Relaxed structures from a DFT study of Cr on Ge's site in GeSi (F-43m)

They can include metastable forms and reference structures, such as a clean host or a free molecule. Learned potentials proposed many of the starting structures, and made any amorphous part.

A periodic cell (CrGe26Si27, charge -4), relaxed in HSE06 with forces of up to 0.17 eV/Å left:
54
Lattice="-8.3202 0 8.3202 0 8.3202 8.3202 -8.3202 8.3202 0" pbc="T T T"
Ge -2.739 5.499 2.772
Ge -5.495 8.292 2.826
Si -9.706 9.707 4.139
Si -4.148 4.134 4.17
Si -6.915 6.894 4.159
Ge -8.314 8.299 5.534
Ge -2.849 8.283 5.47
Ge -5.545 5.499 5.583
Ge -11.079 11.066 5.567
Si -9.705 6.909 6.934
Si -12.506 9.704 6.938
Si -6.929 9.701 6.938
Si -9.712 12.498 6.933
Si -6.929 4.084 6.955
Si -4.129 6.898 6.954
Cr -8.409 0.384 8.235
Ge -8.313 5.5 8.326
Ge -11.106 8.296 8.325
Ge -5.527 8.302 8.326
Ge -8.312 11.101 8.328
Ge -13.883 11.014 8.408
Ge -10.984 13.925 8.395
Si -9.417 15.455 9.498
Si -9.687 4.083 9.708
Si -12.484 6.893 9.721
Si -6.925 6.911 9.716
Si -15.249 9.466 9.727
Si -9.704 9.701 9.708
Si -4.123 9.702 9.712
Si -12.469 12.51 9.669
Si -6.911 12.493 9.725
Ge -8.351 13.915 11.024
Ge -11.001 16.581 11.018
Ge -8.315 8.304 11.114
Ge -16.559 11.02 11.085
Ge -11.101 11.105 11.089
Ge -5.54 11.063 11.097
Ge -13.837 13.855 11.121
Si -9.705 12.533 12.439
Si -9.688 6.898 12.509
Si -12.492 9.718 12.468
Si -6.925 9.705 12.513
Si -15.286 12.512 12.491
Si -12.487 15.345 12.474
Ge -8.377 11.102 13.828
Ge -11.124 13.874 13.838
Ge -13.87 11.106 13.86
Ge -16.572 13.919 13.973
Ge -13.947 16.581 13.96
Si -9.855 9.696 15.086
Si -12.519 12.531 15.261
Si -15.478 15.457 15.534
Ge -11.124 11.093 16.576
Ge -13.943 13.92 16.602

A periodic cell (CrGe26Si27, charge -2, net moment 4 μB), relaxed in DD-RSH-CAM:
54
Lattice="-8.3202 0 8.3202 0 8.3202 8.3202 -8.3202 8.3202 0" pbc="T T T"
Si -6.934 6.946 4.122
Si -9.705 9.718 4.137
Si -4.164 4.181 4.156
Ge -2.784 2.76 5.538
Ge -5.554 5.571 5.546
Ge -8.32 8.317 5.532
Ge -8.307 13.841 5.541
Si -6.929 4.159 6.925
Si -9.71 6.939 6.931
Si -4.127 6.944 6.926
Si -12.506 9.716 6.937
Si -6.927 9.708 6.928
Si -9.716 12.477 6.924
Ge -8.32 5.541 8.321
Cr -16.61 8.321 8.343
Ge -11.11 8.316 8.321
Ge -5.53 8.316 8.319
Ge -8.321 11.088 8.319
Ge -11.093 13.846 8.335
Ge -13.864 11.109 8.351
Si -9.717 4.16 9.711
Si -12.522 6.947 9.707
Si -6.929 6.939 9.711
Si -9.713 9.708 9.713
Si -4.136 9.718 9.704
Si -15.252 9.756 9.717
Si -12.478 12.482 9.699
Si -6.93 12.485 9.711
Si -9.672 15.207 9.665
Ge -11.096 5.571 11.085
Ge -8.32 8.316 11.11
Ge -13.884 8.379 11.081
Ge -16.612 11.113 11.1
Ge -11.102 11.09 11.11
Ge -5.545 11.082 11.095
Ge -8.345 13.847 11.092
Ge -13.856 13.862 11.102
Ge -11.056 16.611 11.059
Si -9.713 6.943 12.511
Si -12.475 9.678 12.486
Si -6.936 9.718 12.504
Si -15.259 12.482 12.479
Si -9.693 12.478 12.489
Si -12.477 15.284 12.483
Ge -11.07 8.376 13.888
Ge -13.851 11.089 13.858
Ge -8.354 11.096 13.873
Ge -11.099 13.857 13.862
Ge -13.904 16.61 13.903
Si -9.683 9.718 15.271
Si -12.471 12.477 15.268
Si -15.299 15.2 15.279
Ge -11.085 11.093 16.606
Ge -13.871 13.848 16.615

A periodic cell (CrGe26Si27, charge -4), relaxed in DD-RSH-CAM:
54
Lattice="-8.3202 0 8.3202 0 8.3202 8.3202 -8.3202 8.3202 0" pbc="T T T"
Ge -5.509 8.297 2.811
Si -9.714 9.697 4.133
Si -4.149 4.142 4.17
Si -6.924 6.892 4.152
Ge -8.315 8.3 5.536
Ge -2.826 8.282 5.493
Ge -5.553 5.505 5.585
Ge -11.08 11.061 5.566
Si -9.706 6.911 6.933
Si -12.515 9.695 6.929
Si -6.922 9.703 6.934
Si -9.709 12.509 6.933
Si -6.929 4.079 6.956
Si -4.128 6.891 6.96
Cr -8.409 0.358 8.237
Ge -8.314 5.5 8.326
Ge -11.104 8.3 8.323
Ge -5.526 8.301 8.33
Ge -8.312 11.099 8.327
Ge -13.882 11.014 8.414
Ge -10.982 13.922 8.408
Si -9.419 15.464 9.467
Si -9.683 4.078 9.71
Si -12.488 6.892 9.714
Si -6.923 6.912 9.718
Si -15.27 9.492 9.706
Si -9.707 9.703 9.717
Si -4.116 9.693 9.723
Si -12.478 12.512 9.665
Si -6.914 12.507 9.724
Ge -8.374 13.927 11.009
Ge -10.994 16.547 11.012
Ge -11.057 5.505 11.085
Ge -8.312 8.302 11.114
Ge -16.552 11.018 11.09
Ge -11.103 11.112 11.095
Ge -5.541 11.061 11.094
Ge -13.833 13.857 11.127
Si -9.692 12.541 12.447
Si -9.682 6.891 12.511
Si -12.485 9.702 12.474
Si -6.915 9.697 12.518
Si -15.291 12.514 12.487
Si -12.487 15.369 12.476
Ge -8.379 11.096 13.825
Ge -11.127 13.877 13.833
Ge -13.862 11.111 13.858
Ge -16.556 13.92 13.977
Ge -13.956 16.548 13.964
Si -9.827 9.707 15.117
Si -12.509 12.539 15.271
Si -15.501 15.463 15.54
Ge -11.125 11.09 16.576
Ge -13.952 13.929 16.582

A periodic cell (CrGe26Si27, charge -4, net moment 4 μB), relaxed in DD-RSH-CAM with forces of up to 0.15 eV/Å left:
54
Lattice="-8.3202 0 8.3202 0 8.3202 8.3202 -8.3202 8.3202 0" pbc="T T T"
Ge -2.777 5.545 2.771
Si -6.927 6.947 4.131
Si -9.69 9.713 4.144
Si -4.16 4.172 4.16
Ge -11.092 5.545 5.548
Ge -5.547 5.545 5.544
Ge -8.307 8.297 5.54
Ge -11.098 11.062 5.544
Ge -8.31 13.845 5.55
Si -6.928 4.162 6.931
Si -4.128 6.945 6.918
Si -9.699 6.95 6.942
Si -6.92 9.716 6.924
Si -9.71 12.477 6.928
Si -12.498 9.712 6.95
Cr -8.317 0.08 8.326
Ge -8.316 5.525 8.325
Ge -11.103 8.297 8.334
Ge -5.533 8.295 8.307
Ge -8.322 11.059 8.318
Ge -11.086 13.845 8.329
Ge -5.559 13.852 8.302
Ge -13.856 11.099 8.36
Si -9.648 15.216 9.643
Si -9.709 4.162 9.712
Si -12.512 6.947 9.715
Si -6.934 6.951 9.705
Si -9.716 9.716 9.72
Si -4.14 9.713 9.692
Si -15.22 9.753 9.748
Si -12.478 12.502 9.694
Si -6.937 12.48 9.705
Ge -11.044 16.605 11.047
Ge -8.331 8.294 11.105
Ge -13.87 8.352 11.094
Ge -16.603 11.101 11.108
Ge -11.106 11.089 11.109
Ge -5.546 11.068 11.092
Ge -8.337 13.849 11.086
Ge -13.861 13.865 11.099
Si -9.721 6.945 12.509
Si -12.48 9.697 12.481
Si -6.948 9.714 12.497
Si -15.266 12.502 12.481
Si -9.693 12.498 12.484
Si -12.477 15.297 12.483
Ge -11.09 8.357 13.868
Ge -13.852 11.09 13.854
Ge -8.356 11.099 13.86
Ge -13.914 16.605 13.914
Si -9.727 9.744 15.227
Si -12.478 12.5 15.269
Si -15.323 15.22 15.308
Ge -11.098 11.099 16.602

A periodic cell (CrGe26Si27, charge -3, net moment 3 μB), relaxed in DD-RSH-CAM with forces of up to 0.12 eV/Å left:
54
Lattice="-8.3202 0 8.3202 0 8.3202 8.3202 -8.3202 8.3202 0" pbc="T T T"
Si -6.932 6.941 4.125
Si -9.698 9.709 4.136
Si -4.163 4.168 4.159
Ge -5.549 5.554 5.544
Ge -8.314 8.304 5.533
Ge -11.1 11.062 5.542
Ge -8.308 13.841 5.554
Si -6.93 4.158 6.929
Si -9.707 6.944 6.934
Si -4.128 6.94 6.926
Si -12.507 9.709 6.942
Si -6.925 9.707 6.926
Si -9.714 12.471 6.927
Cr -8.295 0.091 8.336
Ge -8.319 5.533 8.321
Ge -11.11 8.304 8.327
Ge -5.53 8.303 8.314
Ge -8.321 11.068 8.32
Ge -11.08 13.847 8.335
Ge -5.56 13.848 8.296
Ge -13.854 11.109 8.357
Si -9.639 15.219 9.634
Si -9.712 4.159 9.71
Si -12.518 6.942 9.709
Si -6.932 6.943 9.708
Si -9.715 9.706 9.716
Si -4.134 9.709 9.699
Si -12.476 12.502 9.696
Si -6.932 12.478 9.709
Si -15.216 9.775 9.752
Ge -11.04 16.598 11.043
Ge -11.099 5.553 11.091
Ge -8.325 8.303 11.109
Ge -13.873 8.361 11.091
Ge -16.607 11.111 11.11
Ge -11.103 11.091 11.106
Ge -5.546 11.066 11.094
Ge -8.344 13.848 11.081
Ge -13.855 13.869 11.104
Si -9.714 6.939 12.51
Si -12.476 9.689 12.484
Si -6.942 9.71 12.505
Si -15.263 12.5 12.483
Si -9.693 12.494 12.484
Si -12.477 15.302 12.483
Ge -11.084 8.359 13.874
Ge -13.854 11.09 13.857
Ge -8.358 11.098 13.863
Ge -11.1 13.866 13.861
Ge -13.92 16.596 13.92
Si -9.726 9.743 15.231
Si -12.476 12.494 15.268
Si -15.329 15.211 15.313
Ge -11.097 11.097 16.601

A periodic cell (CrGe26Si27, net moment 2 μB), relaxed in HSE06:
54
Lattice="-8.3202 0 8.3202 0 8.3202 8.3202 -8.3202 8.3202 0" pbc="T T T"
Ge -2.764 2.764 0.004
Ge -5.531 5.533 0.006
Ge -2.787 0.035 2.784
Ge -0.007 2.769 2.767
Ge -8.32 5.533 2.79
Ge -2.783 5.558 2.78
Si -4.159 4.16 4.159
Si -6.932 6.953 4.152
Si -9.703 9.72 4.171
Ge -5.537 0.034 5.534
Ge -0.007 5.535 5.529
Ge -5.541 5.555 5.535
Ge -8.324 8.314 5.55
Ge -5.547 11.092 5.547
Ge -8.323 2.764 5.558
Ge -11.084 11.101 5.556
Si -6.927 4.171 6.921
Si -9.705 6.927 6.934
Si -4.157 6.952 6.925
Si -12.468 9.718 6.937
Si -6.93 9.705 6.932
Si -9.696 12.488 6.943
Ge -5.553 2.769 8.309
Ge -8.321 5.53 8.321
Ge -2.793 5.533 8.309
Ge -11.09 8.312 8.317
Ge -5.548 8.312 8.324
Ge -8.321 11.077 8.32
Cr -8.308 16.511 8.335
Si -9.719 4.17 9.717
Si -6.936 6.927 9.705
Si -12.488 6.954 9.711
Si -15.27 9.718 9.689
Si -9.709 9.705 9.711
Si -4.174 9.724 9.703
Si -12.496 12.473 9.706
Si -6.947 12.489 9.696
Si -9.776 15.207 9.768
Ge -8.316 8.311 11.092
Ge -13.873 8.353 11.088
Ge -11.094 11.091 11.095
Ge -5.56 11.104 11.086
Ge -13.865 13.865 11.097
Si -9.714 6.953 12.487
Si -12.479 9.709 12.483
Si -6.942 9.723 12.471
Si -15.256 12.474 12.467
Si -9.705 12.472 12.496
Si -12.48 15.262 12.482
Ge -11.084 8.354 13.878
Ge -11.097 13.863 13.866
Si -15.193 15.21 15.191
Si -9.677 9.699 15.287
Si -12.466 12.47 15.257

A periodic cell (CrGe26Si27, net moment 2 μB), relaxed in DD-RSH-CAM:
54
Lattice="-8.3202 0 8.3202 0 8.3202 8.3202 -8.3202 8.3202 0" pbc="T T T"
Ge -5.524 5.531 0.007
Ge -2.799 0.04 2.796
Ge -5.552 2.791 2.772
Ge -8.32 5.532 2.797
Si -6.93 6.955 4.148
Si -4.163 4.184 4.159
Si -9.699 9.723 4.17
Ge -5.526 0.04 5.522
Ge -2.773 2.789 5.545
Ge -0.011 5.535 5.523
Ge -5.552 5.562 5.545
Ge -8.32 8.315 5.546
Ge -5.548 11.094 5.548
Ge -11.091 5.543 5.55
Si -6.935 4.17 6.925
Si -9.706 6.937 6.936
Si -4.156 6.956 6.922
Si -12.468 9.723 6.939
Si -6.935 9.711 6.933
Si -9.701 12.488 6.938
Ge -11.077 2.759 8.321
Ge -5.559 2.769 8.311
Ge -8.32 5.542 8.32
Ge -2.8 5.533 8.304
Ge -11.095 8.316 8.322
Ge -5.549 8.315 8.319
Ge -8.321 11.091 8.32
Cr -8.301 16.457 8.342
Si -9.714 4.171 9.708
Si -6.937 6.937 9.705
Si -12.49 6.954 9.713
Si -15.278 9.715 9.681
Si -9.708 9.711 9.706
Si -4.175 9.725 9.699
Si -12.497 12.466 9.703
Si -6.943 12.492 9.701
Si -9.814 15.183 9.803
Ge -8.324 2.77 11.081
Ge -5.551 5.543 11.09
Ge -11.095 5.562 11.092
Ge -8.322 8.316 11.094
Ge -13.874 8.36 11.086
Ge -11.093 11.094 11.094
Si -9.717 6.955 12.488
Si -12.475 9.712 12.486
Si -6.945 9.726 12.469
Si -15.259 12.469 12.465
Si -9.702 12.463 12.502
Si -12.482 15.251 12.481
Ge -11.077 8.362 13.885
Ge -8.327 11.078 13.887
Si -15.156 15.185 15.152
Si -9.659 9.685 15.307
Si -12.46 12.463 15.26
